Computed values

Q: What does PBEsol give for ordered Sn₀.₂Si₀.₈C (space group #8) (under uniaxial strain of -1% in the [010] direction)?
A: The hole mass (harmonic mean over directions) is 0.612 m_e, the energy relative to the unstrained cell is 1.475 meV/atom and the uniaxial stress, positive in tension is -4.133 GPa.

Task: estimate the LDA result for YAl2N3 (space group Cmc21) (+2% uniaxial strain along [010]).
Answer: hole mass (harmonic mean over directions) 1.385 m_e, energy relative to the unstrained cell 2.568 meV/atom and uniaxial stress, positive in tension 3.486 GPa

Task: estimate the PBEsol result for Zn₂Mg₅O₇ (space group #166).
Answer: hole mass (harmonic mean over directions) 1.091 m_e

Task: estimate the LDA (VWN) result for ZnSnO₂ (space group #99) (remark: doubtful).
Answer: hole mass (harmonic mean over directions) 1.042 m_e

Task: estimate the AM05 result for ordered Ga₀.₄Al₀.₆As (space group #119).
Answer: hole mass (harmonic mean over directions) 0.149 m_e

Q: What does GFN1-xTB (tight binding) give for 3C-SiC (space group #216)?
A: The hole mass (harmonic mean over directions) is 0.725 m_e, the shear modulus (Hill average) is 137.3 GPa, the Young's modulus (Hill average) is 336.7 GPa, the elastic constant C11 is 330.1 GPa and the elastic constant C12 is 141.9 GPa.
Experiment gives SiC (F-43m) a hole mass of 0.45 m_e (3C), a shear modulus of 192 GPa (zinc blende (3C, beta), quoted earlier experiment), a Young's modulus of 480 GPa (β (3C), single crystal, whiskers, along whisker axis), a C11 of 390 GPa (cubic) and a C12 of 142 GPa (zinc blende (3C, beta), quoted earlier experiment).

Task: estimate the r²SCAN+SOC result for CdPb₂SeTe₂ (space group #164) (remark: doubtful: the gap is so narrow that the bands may be inverted).
Answer: hole mass (harmonic mean over directions) 0.220 m_e

Task: estimate the PBE result for Al₄SnMgO₈ (space group #12) (remark: doubtful).
Answer: hole mass (harmonic mean over directions) 1.344 m_e

Task: estimate the r²SCAN+D3(BJ) result for Se₃Cl₂ (space group #14) (remark: doubtful).
Answer: hole mass (harmonic mean over directions) 1.243 m_e

Task: estimate the PBE+D3(BJ) result for W2MoS5Se (space group Cm) (-1% uniaxial strain along [010]).
Answer: hole mass (harmonic mean over directions) 0.702 m_e, energy relative to the unstrained cell 1.331 meV/atom and uniaxial stress, positive in tension -2.309 GPa

Task: estimate the PBE result for VNb₂TaO₁₀ (space group #81) (remark: doubtful).
Answer: hole mass (harmonic mean over directions) 1.725 m_e

Q: What does PBEsol give for Sr3FeIrO6 (space group R-3c) (remark: doubtful: the gap is so narrow that the bands may be inverted)?
A: The hole mass (harmonic mean over directions) is 1.825 m_e.

Q: What does GFN1-xTB (tight binding) give for HfSi4C5 (space group R3m) (remark: doubtful)?
A: The hole mass (harmonic mean over directions) is 2.032 m_e.

Task: estimate the mBJ result for PbHfSr₂O₆ (space group #225) (at 4.5 gigapascals).
Answer: hole mass (harmonic mean over directions) 0.695 m_e

Task: estimate the PBE+D3(BJ) result for Li5Cl4Br (space group I4/mmm).
Answer: hole mass (harmonic mean over directions) 0.982 m_e

Q: What does PBE give for ordered Sc₀.₈In₀.₂N (space group #166) ((0001) biaxial strain, ε∥ = -3%, ε⊥ = 0) (remark: doubtful: the gap is so narrow that the bands may be inverted)?
A: The hole mass (harmonic mean over directions) is 0.389 m_e.

Task: estimate the PBE result for ordered Mg₀.₈Zn₀.₂O (space group #12).
Answer: hole mass (harmonic mean over directions) 1.249 m_e, shear modulus (Hill average) 104.2 GPa, Young's modulus (Hill average) 255.3 GPa, Poisson's ratio (Hill average) 0.224 and longitudinal speed of sound in a polycrystal 8.406 km/s

Task: estimate the PBE+D3(BJ) result for Janus SnSSe (space group #156) (under biaxial strain of +0.75% in the (0001) plane) (remark: doubtful).
Answer: hole mass (harmonic mean over directions) 0.565 m_e

Task: estimate the PBE result for Al3PAsSb (space group Cm) (remark: doubtful).
Answer: hole mass (harmonic mean over directions) 0.419 m_e

Q: What does PBE give for V₃MnNa₂O₈ (space group #146) (remark: not the ground state; doubtful: the gap is so narrow that the bands may be inverted)?
A: The hole mass (harmonic mean over directions) is 2.862 m_e.

Task: estimate the PBE+D3(BJ) result for Ga4TeSe2S (space group P3m1).
Answer: hole mass (harmonic mean over directions) 0.339 m_e

Task: estimate the LAK result for ordered W₀.₂₅Mo₀.₇₅Te₂ (space group #44) (remark: doubtful).
Answer: hole mass (harmonic mean over directions) 0.626 m_e

Q: What does PBEsol give for Al₂GaIn₂P₅ (space group #160) (under biaxial strain of +1% in the (101̄0) plane)?
A: The hole mass (harmonic mean over directions) is 0.236 m_e, the energy relative to the unstrained cell is 2.048 meV/atom and the mean in-plane stress, positive in tension is 1.462 GPa.

Task: estimate the LDA result for Ge₂NI (space group #31).
Answer: hole mass (harmonic mean over directions) 0.263 m_e, shear modulus (Hill average) 13.71 GPa, Young's modulus (Hill average) 35.98 GPa and Poisson's ratio (Hill average) 0.312

Q: What does PBEsol give for Mg₄As₂Se (space group #187)?
A: The hole mass (harmonic mean over directions) is 0.476 m_e.

Task: estimate the optB88-vdW result for Ca2SbH (space group P-6m2) (at 6 GPa).
Answer: hole mass (harmonic mean over directions) 0.975 m_e

Task: estimate the PBE result for ZrCaSc₂O₆ (space group #146).
Answer: hole mass (harmonic mean over directions) 2.306 m_e

Q: What does PBEsol give for TiZr₂HfO₈ (space group #115) (remark: doubtful)?
A: The hole mass (harmonic mean over directions) is 1.559 m_e.

Q: What does GFN1-xTB (tight binding) give for W4SSe7 (space group P3m1) (+2.4% biaxial strain in the (0001) plane)?
A: The hole mass (harmonic mean over directions) is 0.719 m_e, the energy relative to the unstrained cell is 13.05 meV/atom and the mean in-plane stress, positive in tension is 4.525 GPa.

Task: estimate the GFN1-xTB (tight binding) result for β-Si₃N₄ (space group #176) (under biaxial strain of -2.25% in the (101̄0) plane).
Answer: hole mass (harmonic mean over directions) 1.718 m_e, energy relative to the unstrained cell 12.77 meV/atom and mean in-plane stress, positive in tension -8.182 GPa

Task: estimate the r²SCAN+D3(BJ) result for double perovskite TiCa₂SiO₆ (under biaxial strain of +4.5% in the (001) plane) (remark: doubtful).
Answer: hole mass (harmonic mean over directions) 1.140 m_e

Q: What does PBE give for Ba2ZrTiO6 (space group Pmm2) (-1% biaxial strain in the (001) plane) (remark: doubtful)?
A: The hole mass (harmonic mean over directions) is 1.238 m_e.